Simulation summary

With MACE-MPA-0 (machine-learned potential), we obtain for C6 Nb3 Sr1 (space group R3m, no. 160) a formation energy per atom of 0.09 eV per atom. Calculations on Ag1 F2 Li1 (space group I4_1/amd, no. 141) with DFT-LDA yield a formation energy per atom of -1.99 eV per atom. With GGA-PBEsol, we obtain for Hf1 O4 V1 (space group Pc, no. 7) a formation energy per atom of -3.01 eV per atom. With GGA-PBEsol, we obtain for MoAs2 (space group Pa-3) a formation energy per atom of 0.38 eV per atom. With GGA-PBE, we obtain for Ni5Hg2GaC2 (space group P4/mbm) a formation energy per atom of 0.35 eV per atom. With GGA-PBEsol, we obtain for Ba2 F1 Sb1 (space group P4/mmm, no. 123) a formation energy per atom of -2.06 eV per atom. Experimentally, Si3N4 (P63/m) has a formation enthalpy of -828 kJ/mol, or -1.226 eV/atom (powder, 298.15 K, fluorine combustion calorimetry). Calculations on beta-silicon nitride (P63 starting geometry) with PET-MAD-S 1.6 (machine-learned potential) yield a formation energy per atom of -1.30 eV per atom. With GGA-PBEsol, we obtain for As2 Mg1 O8 Si1 (space group Amm2, no. 38) a formation energy per atom of -1.71 eV per atom. Calculations on Br1 Cs2 F1 (space group Fm-3m, no. 225) with SevenNet-l3i5 (machine-learned potential) yield a formation energy per atom of -2.10 eV per atom. With GGA-PBEsol, we obtain for TiTaN2O (space group Fmmm) a formation energy per atom of -1.35 eV per atom. Calculations on Pt5 Te4 (space group P2_1/c, no. 14) with AM05 (remark: doubtful: it includes the strain energy of another functional's geometry) yield a formation energy per atom of -0.22 eV per atom. Calculations on Co1 Mg1 (space group P-6m2, no. 187) with GGA-PBE (remark: doubtful: it includes the strain energy of another functional's geometry) yield a formation energy per atom of 0.48 eV per atom. Calculations on Al1 N8 Sc1 Y6 (space group P2/m, no. 10) with GGA-PBE (remark: doubtful: it includes the strain energy of another functional's geometry) yield a formation energy per atom of -1.58 eV per atom. As measured, HfSiO4 (I41/amd) has a formation enthalpy of -2050 kJ/mol (powder, 298 K, drop solution calorimetry). With GGA-PBEsol, we obtain for hafnon (hafnium silicate) a formation energy per atom of -3.31 eV per atom. With MACE-MPA-0 (machine-learned potential), we obtain for Cl4 Pb1 Sn1 (space group R-3m, no. 166) a formation energy per atom of -1.19 eV per atom. Calculations on As4 Ba1 Fe4 Rb1 (space group Cmmm, no. 65) (in the ferromagnetic phase) with GGA-PBE yield a formation energy per atom of -0.40 eV per atom. With r²SCAN, we obtain for B2 N1 Sb1 (space group P-6m2, no. 187) (remark: doubtful: it includes the strain energy of another functional's geometry) a formation energy per atom of 1.62 eV per atom. Calculations on Mg3Hg3Zn2Se8 (space group Cmm2) with PET-OMat-S (machine-learned potential) yield a formation energy per atom of -0.71 eV per atom. With GGA-PBE, we obtain for NaInTe2 (space group I4/mcm) a formation energy per atom of -0.63 eV per atom. With rSCAN, we obtain for AuSn3 (space group Pm-3m) a formation energy per atom of 0.19 eV per atom. Calculations on S4 Se4 Ti1 Zr3 (space group P3m1, no. 156) with PET-MAD-S 1.6+D3(BJ) (machine-learned potential) yield a formation energy per atom of -1.64 eV per atom. Calculations on Al1 La1 O6 Sc1 Y1 (space group I-4, no. 82) with SevenNet-l3i5 (machine-learned potential) yield a formation energy per atom of -3.34 eV per atom. Experiment gives Ti5Si3 (P63/mcm) a formation enthalpy of -138 kcal/mol (298 K). With WC, we obtain for Ti5Si3 (space group P63/mcm) (remark: doubtful: it includes the strain energy of another functional's geometry) a formation energy per atom of -0.81 eV per atom. Experiment gives MoN (phase not stated) a formation enthalpy of -70 kJ/mol. Calculations on molybdenum mononitride (MoN) (space group P6_3/mmc, no. 194) with optB88-vdW (remark: doubtful: it includes the strain energy of another functional's geometry) yield a formation energy per atom of -0.79 eV per atom.